ZrSe$_2$ (zirconium diselenide) in R$\bar{3}$m, No. 166, atomically thin sheet, 1 layer by r2SCAN+D3(BJ) -> ionisation energy 5.98 eV [experiment: ZrSe2 (P-3m1): ionisation energy 6.12 eV (single crystal, (001) face, photoemission)]
Mg$_4$RhNi in P4/mmm, No. 123, (110)-oriented surface, 11.0 Å film by LDA -> work function Φ 4.19 eV
Ga$_5$As$_2$Sb$_3$ in I$\bar{4}$m2, No. 119, (100)-oriented surface, 8.4 Å film by HSE06 -> EA 3.83 eV
FeIr$_2$Pd in R3m, No. 160 by SOGGA -> density of states within about 0.2 eV of the Fermi energy 1.123 states/eV per atom, ⟨v$_F$⟩ 3.348 10⁵ m/s, spin polarisation of the electronic states near the Fermi level 37.88 %, largest atomic spin magnetic moment 1.875 μB
α-potassium tetrabromozincate in P2$_1$/m, No. 11, copper-for-zinc substitution, 25% Cu by PBE0-1/3 -> calculated occupied-unoccupied gap 3.623 eV, net spin magnetization integrated over the cell 1 μB, largest atomic spin magnetic moment 0.685 μB
Sc$_5$Sb$_4$S in I4/mmm, No. 139, (110)-oriented surface, 5.7 Å film by PBEsol -> density of states within about 0.2 eV of the Fermi energy 0.401 states/eV per atom
CaRh$_6$Ge$_3$Sb in P$\bar{6}$m2, No. 187, neutral boron interstitial defect, 33-atom cell, from the pure elements by PET-OMat-S (machine-learned potential) -> formation energy 1.07 eV
Ca$_3$Mg$_2$Al$_7$, (100) surface slab, about 14 Å thick (on the ordered crystal's own axes) by LDA (remark: doubtful: a label or description may not fit the structure that was computed) -> density of states within about 0.2 eV of the Fermi energy 0.436 states/eV per atom
Mn$_2$IrAl in F$\bar{4}$3m, No. 216 by SCAN+rVV10 -> density of states within about 0.2 eV of the Fermi energy 0.245 states/eV per atom, ⟨v$_F$⟩ 5.993 10⁵ m/s, spin polarisation of the electronic states near the Fermi level 60.75 %, largest atomic spin magnetic moment 3.914 μB
LaRuSi$_2$ in P2$_1$/m, No. 11 by PET-MAD-S 1.6 (machine-learned potential) -> V/N 19.1 A^3/atom
Ta$_8$Zn in I4/mmm, No. 139 by vdW-DF2 -> density of states within about 0.2 eV of the Fermi energy 0.928 states/eV per atom
Ta8Ni in I4/mmm, (110) surface, 20.2 Å film by PBEsol -> density of states within about 0.2 eV of the Fermi energy 0.993 states/eV per atom
Fr$_2$Na$_3$Br$_5$ in C2/m, No. 12, neutral oxygen interstitial defect, 30-atom cell by LAK (remark: doubtful: differences from other cells or methods may come from unequal k-meshes, smearings or other settings) -> largest atomic spin magnetic moment 1.294 μB
Sn$_2$HfZrS$_6$ in Pmc2$_1$, No. 26 by PET-OMAD-S (machine-learned potential) -> arithmetic mean of the Voigt and Reuss shear moduli 18.53 GPa, modulus of elasticity (Hill average) 45.62 GPa, maximum zone-centre vibrational frequency of the computational cell 323.8 cm^-1, energy relative to the composition-weighted average of SnZrS$_3$ and SnHfS$_3$ in their Pnma forms 0.092 meV/atom, ν$_{VRH}$ 0.231, aggregate compressional wave velocity V$_P$ 3.237 km s⁻¹
Ba$_4$LaSn$_3$O$_{12}$ in Im$\bar{3}$m, No. 229, germanium-for-tin substitution, 1 in 6 by r²SCAN -> density of states within about 0.4 eV of the Fermi energy 0.580 states/eV per atom
Mg$_2$Pb$_2$SnS$_5$ in R$\bar{3}$m, No. 166, (11$\bar{2}$0)-oriented surface, 3.9 Å film by PBEsol -> ionisation energy 5.24 eV
BaS3 in Aea2, (010) surface, 8.6 Å film by HSE06 -> ionisation energy 5.42 eV
TaOsSb, (110) film, about 13 Å thick (on the ordered crystal's own axes), with As for the outermost Sb by MGGAC -> EA 4.16 eV
V3W3Mo in P-1, (010) surface, 12.6 Å film by PBEsol -> density of states within about 0.2 eV of the Fermi energy 0.878 states/eV per atom
RuPd$_3$Si$_2$Ge$_2$ in Pm, No. 6 by revTPSS -> density of states within about 0.4 eV of the Fermi energy 0.303 states/eV per atom
Pd$_4$Ag$_3$ in I4/mmm, No. 139, (001)-oriented surface, 14.0 Å film by HSE06 -> work function Φ 4.31 eV
Fr$_2$PdSe$_2$ in Immm, No. 71, phosphorus-for-selenium substitution, 1 in 14 by HSE06 -> substitution energy 1.77 eV
LaRu$_2$Si$_2$N in I4/mmm, No. 139, germanium-for-silicon substitution, 25% Ge by HISS -> density of states within about 0.4 eV of the Fermi energy 0.167 states/eV per atom
HfZrIr$_4$Zn$_2$ in P4/mmm, No. 123, titanium-for-zirconium substitution, 1 in 4 by PBEsol -> substitution energy -0.16 eV
Hf4VC5, (001) film, about 11 Å thick ({100} on the underlying cubic axes), with B for the outermost C by mBEEF -> calculated band-gap energy 0.00 eV
Ti5NbNi6Ag3 in Cmmm, middle pair by HSE06 (remark: doubtful: it includes the strain energy of another functional's geometry) -> pair binding energy (negative = bound) -0.074 eV
Ba8ZnGa2 in C2/m, (110) surface, 11.0 Å film by r²SCAN -> avg. NN distance r$_{NN}$ 3.352 Å, extent of the slab's atomic coordinates along the surface normal 10.76 Å, smallest interatomic separation 3.193 Å
PdBaGeSi2 (100) surface in I4mm, d_slab = 4.4 Å by r²SCAN -> work function Φ 3.52 eV
BaSrNCl in R3m, No. 160, (11$\bar{2}$0)-oriented surface, 3.9 Å film by r²SCAN -> calculated direct band gap 1.325 eV
In7GaP6Sb2 in Cm, neutral In vacancy (site 2 of 5), 32-atom cell, from the pure elements by LDA (remark: doubtful: it includes the strain energy of another functional's geometry) -> formation energy 3.02 eV
InSb in P3m1, S substituting for Sb, 1 in 18 by BEEF-vdW (remark: doubtful) -> substitution energy -0.40 eV
Ru$_2$Al$_3$ in I4/mmm, No. 139, nickel-for-aluminum substitution (next to 9 Al and 5 Ru), 1 in 27 by r²SCAN -> a-axis length 3.062 Å, c-axis length 14.34 Å, average of the 14 shortest interatomic distances from the doping site 2.744 Å, volume change per atom -0.561 %